Ni3 O6 Te1 (R-3); r2SCAN+U; calculated energy gap 2.5 eV [experiment: Ni3 O6 Te1 (R3): optical gap 2.6 eV (roughly, the onset of strong interband transitions, at 4.2 and 300 K, from optical transmittance, on a single crystal)]
Ca1 N2 Si1 (I-42d); r²SCAN; average volume per atom 12 Å³/atom [experiment: Ca1 N2 Si1 (Pbca): volume 12.11 Å³/atom (150 K, diffraction)]